Calculated properties

1. 3R-NbSe2 (space group R3m), (0001) in-plane biaxial strain of -3%: GFN1-xTB (tight binding) N(E) within ~0.2 eV of EF 1.409 states/eV per atom, mean Fermi velocity ⟨vF⟩ 1.419 10⁵ m/s, energy relative to the unstrained structure 9.791 meV atom⁻¹, mean in-plane stress σ∥ (positive = tensile) -3.198 GPa
2. MgSrSeTe (space group R3m), in the unit cell of BaMgSeTe: DFT (PBE) calculated E_gap 1.5 eV
3. 2H-ZnS, (10-10) in-plane biaxial strain of -0.75%: SCAN mean atomic volume 19 Å^3/atom; vs experiment: unstrained ZnS (P63mc): volume 19.81 Å³/atom (diffraction)
4. Mn2Ir4HgGe (space group R-3m): SevenNet-l3i5 (machine-learned potential) lowest ω_opt(Γ) (< 0 if imaginary) 48.99 1/cm
5. TiCu2MgTe4 (space group I-4): DFT (PBE) ΔEf -0.4 eV atom⁻¹
6. InGaTe2 (space group R3m): PBEsol+D3(BJ) ΔEf -0.2 eV atom⁻¹
7. V5Fe4Zn3O16 (space group P-4m2): r2SCAN meta-GGA largest on-site spin moment 4.030 μ_B
8. oP10-FeB4, pressure: 10 GPa: DFT (PBEsol) largest Fe–ligand distance in the first coordination shell 2.204 Å, dilatation ΔV/V -3.253 %
9. NiAs-type AlP (space group P6_3/mmc): r2SCAN meta-GGA lowest ω_opt(Γ) (< 0 if imaginary) 180.5 1/cm
10. TaSnS2Te2 (space group P-6m2): optB86b-vdW N(E) within ~0.2 eV of EF 0.572 states/eV per atom
11. Ti2HfN3 (space group C2/m), (001) in-plane biaxial strain of +1.5%: DFT (PBE) N(E) within ~0.4 eV of EF 0.410 states/eV per atom, energy relative to the unstrained structure 7.367 meV atom⁻¹, mean in-plane stress σ∥ (positive = tensile) 7.422 GPa
12. TiWV2O8 (space group Pm): DFT (PBE) mean atomic volume 11 Å^3/atom
13. hexagonal InN: PET-OMAD-S (machine-learned potential) mean atomic volume 16 Å^3/atom; vs experiment: volume 15.39 Å³/atom (diffraction)
14. bcc Mo, -1.2% strain applied along the [111] axis: PW91 calculated E_gap 0.0 eV; vs experiment: unstrained Mo (Im-3m): band gap 0 eV (a metal, no gap)
15. Li6NBr3 (space group Fm-3m), pressure: 12 GPa: SevenNet-0 (machine-learned potential) lowest ω_opt(Γ) (< 0 if imaginary) -277.0 1/cm
16. MoSSe (space group P-6m2): r2SCAN+rVV10 mean atomic volume 19 Å^3/atom
17. AgScRb2Br6 (space group Fm-3m), (111) in-plane biaxial strain of +4.5%, no out-of-plane cell relaxation: PET-OMat-S (machine-learned potential) energy relative to the unstrained structure 17.87 meV atom⁻¹, mean in-plane stress σ∥ (positive = tensile) 1.648 GPa
18. NiCo5Ge3Si3 (space group Imm2): DFT (PBEsol) total magnetic moment per atom 0.2 Bohr magnetons per atom
19. NbP (space group I4_1md), (001) in-plane biaxial strain of +1.6%: PET-OMAD-S (machine-learned potential) lowest ω_opt(Γ) (< 0 if imaginary) 167.6 1/cm
20. TlAgLu2 (space group Fm-3m): rev-vdW-DF2 (remark: doubtful: the pseudopotential, basis or grid may have caused an error) lowest ω_opt(Γ) (< 0 if imaginary) 64.12 1/cm
21. ordered In0.75Ga0.25P (space group Amm2): PET-OMat-S (machine-learned potential) B0 62 GPa
22. GaTe, 2D slab: DFT-LDA ionization potential (IP) 5.5 eV
23. hcp Pt (space group P6_3/mmc): DFT (PBE) N(E) within ~0.2 eV of EF 1.917 states/eV per atom, mean Fermi velocity ⟨vF⟩ 3.689 10⁵ m/s
24. zinc-blende ZnTe, (001) in-plane biaxial strain of +2.4%: r2SCAN meta-GGA mean atomic volume 29 Å^3/atom; vs experiment: unstrained ZnTe (F-43m): volume 28.08 Å³/atom (diffraction)
25. NiO, 2D slab, in the unit cell of SnO: DFT (PBEsol) N(E) within ~0.4 eV of EF 1.152 states/eV per atom, degree of spin polarisation around EF -29.97 %, maximum zone-centre vibrational frequency of the computational cell 560.9 1/cm, largest on-site spin moment 0.565 μ_B
26. Ni2CoIrSi8 (space group Cm): DFT (PBE) mean Ir-site bond distance (CN = 8) 2.454 Å
27. TaNb2TiC4 (space group P2/m), +2.4% strain applied along the [010] axis: DFT (PBEsol) (remark: without LO-TO splitting) top zone-centre optical mode 718 1/cm
28. AlRuCe2O6 (space group P4/mmm): MACE-MPA-0 (machine-learned potential) lowest ω_opt(Γ) (< 0 if imaginary) -223.6 1/cm
29. Zn3SSeTe (space group P3m1): DFT (PBE) electron effective mass m* 0.09 m_0
30. ordered Ge0.375Si0.625 (space group Amm2), (001) in-plane biaxial strain of +4.5%: DFT (PBEsol) energy relative to the unstrained structure 36.36 meV atom⁻¹, mean in-plane stress σ∥ (positive = tensile) 5.864 GPa
31. NbTaLiAgO6 (space group R3): DFT (PBE) (remark: doubtful: it includes the strain energy of another functional's geometry) ΔEf -2.2 eV atom⁻¹
32. W2TiReS8 (space group P3m1), -2% uniaxial strain along [11-20]: DFT (PBEsol) (remark: doubtful) N(E) within ~0.4 eV of EF 0.308 states/eV per atom, degree of spin polarisation around EF 9.01 %, largest on-site spin moment 0.244 μ_B